Hg$_{11}$Ga$_{4}$P$_{4}$Cl$_{16}$ in C2/m, +2% axial strain along [001] at fixed cross-section by r2SCAN+D4 -> electron band mass 0.50 m0
CdZn$_{2}$SeTe$_{2}$ in Cm, +2.4% (010) biaxial strain, out-of-plane dimension fixed by vdW-DF2 (remark: doubtful) -> hole conductivity effective mass (directional harmonic mean) 0.102 m0
Gd3PtAu6B2 in R-3m by PBE+U -> highest spin magnetic moment among all atomic sites 7.040 μB
Ge2SbAlS5, freestanding sheet by DFT (PBEsol) (remark: doubtful) -> ionization potential 4.8 eV
CSi$_{3}$ in R3m, under biaxial strain of +2.4% in the (0001) plane by GFN1-xTB (tight binding) -> cell volume per atom 17 A^3/atom
NbSSe, two-dimensional structure, in-plane ε$_{xx}$ = ε$_{yy}$ = +3% by GFN1-xTB (tight binding) (remark: without LO-TO splitting) -> maximum zone-center phonon frequency (no LO-TO splitting) 298 cm⁻¹
W$_{2}$MoSi$_{6}$ in C222 by DFT (PBEsol) -> lattice parameter along the a axis 4.576 Å, b lattice parameter 7.933 Å, cell length c 6.594 Å, density ρ 8.771 g cm⁻³, ⟨d$_{NN}$⟩ 2.556 Å, smallest first-neighbour distance of tungsten 2.571 Å
ReSeTe in P-6m2 by DFT (PBE) -> electronic density of states near the Fermi level (within about 0.2 eV) 0.892 states/eV per atom, spin polarization near the Fermi level 11.10 %, highest spin magnetic moment among all atomic sites 0.347 μB
LiRuPb$_{2}$ in Fm-3m by SevenNet-l3i5 (machine-learned potential) -> incompressibility 89 GPa
gamma-Si3N4 in Fd-3m by HSE03 -> calculated VBM–CBM gap 4.5 eV; vs experiment: band gap = 4.8 eV (cubic spinel, powder, soft X-ray absorption and emission spectroscopy)
Pb2SnTiO6 in Fm-3m, at 4.5 GPa by DFT (PBEsol) -> calculated VBM–CBM gap 2.6 eV
MgCd$_{2}$ZnSe$_{4}$ in Cm by DFT (PBEsol) -> electron band mass 0.10 m0
TiV$_{2}$MoN$_{4}$ in P-3m1, P-3m1 ordering, 9% unlike pairs by DFT (PBEsol) -> density ρ 6.938 g cm⁻³, ⟨d$_{NN}$⟩ 2.083 Å, lattice parameter along the a axis 2.785 Å, cell length c 21.50 Å
ScNbO$_{4}$ in I4$_{1}$/a, at 5 gigapascals by DFT (PBEsol) -> cell volume per atom 10 A^3/atom
TiAl in P-6m2, under biaxial strain of +2% in the (0001) plane by MEAM (force field) (remark: without LO-TO splitting) -> maximum zone-center phonon frequency (no LO-TO splitting) 447 cm⁻¹
BaMnSb2 in I4/mmm by SevenNet-l3i5 (machine-learned potential) -> heat of formation -0.5 eV per atom
CoAu$_{2}$CuSn$_{4}$ in P2/m by r2SCAN meta-GGA -> electronic density of states near the Fermi level (within about 0.2 eV) 0.476 states/eV per atom
GeSi$_{2}$N$_{4}$ in Pm by MS2 -> calculated VBM–CBM gap 3.9 eV
B2 AlCo in Pm-3m by EAM (force field) -> Hill shear modulus 30.32 GPa, Young's modulus (Voigt–Reuss–Hill average) 84.47 GPa, elastic stiffness coefficient c$_{11}$ 140.6 GPa, elastic stiffness coefficient c$_{12}$ 126.8 GPa, elastic stiffness coefficient c$_{44}$ 71.41 GPa, VRH Poisson's ratio 0.393; vs experiment: Young's modulus = 300 GPa
LiBeAs in P4/nmm, under biaxial strain of +1.5% in the (110) plane by SevenNet-0 (machine-learned potential) (remark: without LO-TO splitting) -> maximum zone-center phonon frequency (no LO-TO splitting) 479 cm⁻¹
R8 Ge in R-3 by GFN1-xTB (tight binding) -> electronic density of states near the Fermi level (within about 0.2 eV) 0.094 states/eV per atom, Hill shear modulus 34.33 GPa, Young's modulus (Voigt–Reuss–Hill average) 86.44 GPa, relative energy E$_{rel}$ (reference: P43212 structure) -3.91 meV atom⁻¹, VRH Poisson's ratio 0.259, empirically estimated Vickers hardness 5.183 GPa; vs experiment: Ge (Fd-3m): shear modulus = 54.8 GPa, Young's modulus = 133 GPa (polycrystal, 298 K), Knoop hardness = 7.65 GPa; Ge (cubic, Fd-3m): Poisson's ratio = 0.278
Sb$_{2}$Se$_{2}$Te, two-dimensional structure, in-plane ε$_{xx}$ = ε$_{yy}$ = +1.5% by DFT (PBE) -> electron affinity 5.0 eV
Mg$_{3}$ZnO$_{4}$ in Pmmm, shear strain of +2.25% between the [001] and [100] directions by DFT (PBE) -> electron band mass 0.30 m0
SnGeO$_{4}$ in P-3m1, under biaxial strain of +1% in the (0001) plane by HSE06 hybrid DFT -> calculated VBM–CBM gap 2.7 eV